| compound | symmetry | case | theory | remark | result | lab value |
|---|---|---|---|---|---|---|
| wurtzite cadmium telluride | P63mc | (10-10) surface plane, 11.9 Å film | LDA | - | electron affinity 4.35 eV | CdTe (F-43m): electron affinity 4.28 eV (p-type) |
| ScHf2ZrN | Cmcm | - | revTPSS | doubtful: the average over energy may be far from the value at the Fermi level itself, and can even change the other way | density of states within about 0.4 eV of the Fermi level 0.656 states/eV per atom | - |
| CoNiSi4 | P4/mmm | - | rVV10 | - | calculated band gap 0.00 eV | - |
| Ca2NBr (calcium nitride bromide) | R-3m | (11-20) surface plane, 5.5 Å film | HSE06@PBE | - | electron affinity 2.05 eV | - |
| MgZnSe2 | - | (11-20) film, about 8 Å thick, with Te for the outermost Se | optB88-vdW | - | electron affinity 3.70 eV | - |
| Pd | Fm-3m | (110) surface, 11.1 Å film | LDA | - | work function 5.18 eV | work function 5.13 eV ((110) face, Experiment quoted from Yagi et al.) |
| ordered W0.5Mo0.5STe | Cm | atomically thin sheet, 1 layer | LDA | doubtful: it includes the strain energy of another functional's geometry | formation energy -0.57 eV/atom | - |
| LaNdZr2O7 | Imma | - | MACE-MPA-0 (machine-learned potential) | - | formation energy -3.61 eV/atom | - |
| rock-salt silver chloride | Fm-3m | gold substitutional on silver (Au_Ag), 1 in 16 | PBEsol | - | substitution energy 1.11 eV | - |
| GaAl5As5P | Pmm2 | - | PET-OMat-S (machine-learned potential) | - | longitudinal speed of sound in a polycrystal 5.788 km/s; transverse speed of sound in a polycrystal 3.337 km/s; elastic Debye temperature 387.4 K | - |
| ordered W0.5Mo0.5S0.5Te1.5 | P3m1 | vanadium substitutional on molybdenum, 1 in 4 | rVV10 | - | substitution energy 0.09 eV | - |
| α-germanium telluride | - | - | HSE06 | doubtful: the k-points may have missed a band edge, or a crossing of bands | calculated band gap 0.84 eV | optical gap 0.5 eV |
| ordered Ge0.25Si0.75 | R3m | (11-20) surface plane, 9.7 Å film, hydrogen-capped | r²SCAN | - | electron affinity 3.51 eV | - |
| AuCuSn2 | P-3m1 | mercury substitutional on gold (Hg_Au), 16.7% Hg | PBE | doubtful: differences from other cells or methods may come from unequal k-meshes, smearings or other settings | density of states within about 0.4 eV of the Fermi level 0.349 states/eV per atom | - |
| ordered ZrSTe0.75Se0.25 | - | atomically thin sheet | PBEsol | - | work function 5.16 eV | - |
| ordered Cd0.5Hg0.5Te | R3m | (11-20) surface plane, 4.7 Å film | HSE06 | - | electron affinity 3.37 eV | - |
| InNa3O2 | Pmmm | Zn substituting for In, 1 in 4 | LDA | - | density of states within about 0.4 eV of the Fermi level 0.184 states/eV per atom | - |
| ordered Hf0.75Ti0.25S2 | P2/m | atomically thin sheet, 1 layer | HSE06 | - | electron affinity 5.15 eV | - |
| YSc2InN4 | R3m | - | PBEsol | - | lattice constant a 3.282 Å; lattice constant c 31.64 Å; density 5.903 g/cm³; mean distance to the nearest neighbour 2.287 Å; mean distance from In to its 6 nearest neighbours 2.327 Å | - |
| K2Sb2HfS6 | P-3 | (10-10) surface, 17.6 Å film | PBEsol | - | ionization energy 4.20 eV | - |
| PtNi4Al5 | P4/mmm | - | PBEsol | - | lattice constant a 2.888 Å; lattice constant c 14.68 Å; density 7.658 g/cm³; mean distance to the nearest neighbour 2.498 Å; shortest distance between two atoms 2.481 Å | - |
| monoclinic HfO2 | P21/c | (010) surface, 10.3 Å film | PBE | - | electron affinity 1.84 eV | HfO2 (phase not stated): electron affinity 2.5 eV |
| ordered Ta0.5Nb0.5VO4 | P-1 | - | CHGNet 0.3.0 (machine-learned potential) | - | elastic Debye temperature 437.5 K | - |
| WGeSi | I4mm | - | PBEsol | - | volume 14.2 Å³/atom | - |
| ordered Cd0.8Zn0.2Se0.8Te0.2 | Cm | neutral cadmium monovacancy (V_Cd) (site 1 of 4), 30-atom cell, from the pure elements | PBE | - | formation energy 2.11 eV | - |
| Ru3Rh2Al5 | C2/m | Sn substituting for Al (next to 4 Rh and 4 Ru), 20% Sn | LDA | - | density of states within about 0.4 eV of the Fermi level 0.289 states/eV per atom | - |
| Hf2Ta2TiSe10 | P3m1 | neutral selenium monovacancy (V_Se) (site 9 of 10), 45-atom cell, from the pure elements | rev-vdW-DF2 | doubtful: it includes the strain energy of another functional's geometry | formation energy 2.82 eV | - |
| ordered GaSc0.5Al1.5BN4 | Cm | - | rev-vdW-DF2 | - | mean electron effective mass 0.77 m_e | - |
| Ti2WMoAl12 | I4/mmm | neutral Ti vacancy, 32-atom cell, from the pure elements | MACE-MPA-0 (machine-learned potential) | - | formation energy 2.69 eV | - |
| In5GaP3As3 | P31m | - | r²SCAN | - | formation energy -0.38 eV/atom | - |
| Mg2ZnO3 | C2/m | cadmium substitutional on magnesium (Cd_Mg) (site 1 of 2), 1 in 12 | PBEsol | - | lattice constant a 10.01 Å; lattice constant b 3.018 Å; lattice constant c 8.542 Å; mean distance from the doped site to its 6 nearest neighbours 2.245 Å; change in volume per atom 2.530 % | - |
| SrZrO2 | R3m | - | PBEsol | - | formation energy -2.47 eV/atom | - |